Al$_{3}$Ga$_{3}$NAs$_{5}$ in Pmm2, -0.8% (001) biaxial strain; HSE06@PBE; calculated minimum direct band gap: 1.162 eV
zinc-blende SnGe; rSCAN (remark: doubtful); density of electronic states g(E) within roughly 0.2 eV on either side of the Fermi level: 0.026 states/eV per atom
Ni$_{2}$SiO$_{4}$ in Fd-3m, ferromagnetic; DFT (PBEsol) (remark: doubtful: it includes the strain energy of another functional's geometry); E$_{f}$: -1.5 eV atom⁻¹ [experimental value: Ni2SiO4 (spinel, Fd-3m): formation enthalpy -328 kcal/mol (298 K)]
GaInN$_{2}$ in P-4m2; DFT-LDA; electron effective mass m*: 0.07 m₀
HfTiO4 in Pmn21, at 10 GPa; DFT (PBE); calculated energy band gap: 2.2 eV [experimental value: HfTiO4 (orthorhombic, Pbcn): optical gap 3.42 eV (nanostructure, nanocrystalline sputtered film, allowed indirect transition, optical transmission)]
orthorhombic ScLaO$_{3}$, +4.5% axial strain in the [100] direction; r2SCAN meta-GGA (remark: without LO-TO splitting); top zone-centre optical mode: 648 cm^-1
WSe$_{2}$, two-dimensional crystal; DFT (PBE); mean 2D Young's modulus: 115.8 N/m
Suzuki phase MgLi$_{6}$F$_{8}$; PBEsol+D3(BJ); m$_{h}$* (harmonic average over directions): 3.545 m₀
Mo$_{2}$W$_{2}$S$_{3}$Se$_{5}$ in P3m1; HSE06@PBE; calculated minimum direct band gap: 1.864 eV
HfGeTe4 in Cmc21, -0.75% biaxial strain in the (010) plane; PET-OMAD-S+D3(BJ) (machine-learned potential); energy relative to the unstrained structure: 0.844 meV atom⁻¹; mean in-plane stress σ$_{∥}$ (positive = tensile): -0.663 GPa
Ga$_{2}$PAs in Cm; PBEsol+D3(BJ); electron effective mass m*: 0.05 m₀
ZnScInO$_{4}$ in R3m; DFT (PBEsol); calculated minimum direct band gap: 2.003 eV
RbCsO in F-43m; HSE06@PBE; calculated minimum direct band gap: 3.707 eV
rutile MnF2 in P42/mnm; PET-OMat-S (machine-learned potential); mean atomic volume: 14 Å3/atom [experimental value: volume 13.11 Å³/atom (diffraction)]
PtNi in Pm-3m; DFT-LDA (remark: doubtful: it includes the strain energy of another functional's geometry); energy relative to the P2 phase: 35.31 meV atom⁻¹
TiO$_{2}$-B, +0.8% (001) biaxial strain; DFT (PBE); energy relative to the unstrained structure: 1.514 meV atom⁻¹; mean in-plane stress σ$_{∥}$ (positive = tensile): 2.575 GPa
rock-salt InN in Fm-3m; LAK; mean atomic volume: 13 Å3/atom [experimental value: InN (P63mc): volume 15.39 Å³/atom (diffraction)]
Sn$_{3}$CdO$_{4}$ in P4mm; DFT (PBEsol); calculated energy band gap: 0.4 eV
chalcopyrite InCuS$_{2}$, -3% (100) biaxial strain; PET-OMat-S (machine-learned potential); mean atomic volume: 21 Å3/atom [experimental value: unstrained InCuS2 (I-42d): volume 21.04 Å³/atom (diffraction)]
Pd3Si2 in P-6m2; DFT (PBEsol); density of electronic states g(E) within roughly 0.2 eV on either side of the Fermi level: 0.469 states/eV per atom
InGaAsSb in Pmm2; vdW-DF-C09; mean atomic volume: 29 Å3/atom
Al$_{2}$GaLaO$_{6}$ in R3; HSE06 hybrid DFT; calculated minimum direct band gap: 5.499 eV
Mo$_{2}$SeTe$_{3}$ in P3m1, -1% (0001) biaxial strain; HSE06 hybrid DFT; calculated energy band gap: 1.1 eV
Ni2MoWSi8 in C222; MACE-MPA-0 (machine-learned potential) (remark: doubtful: it relaxed to a cell whose proportions differ from the given one's by over 8%); mean atomic volume: 13 Å3/atom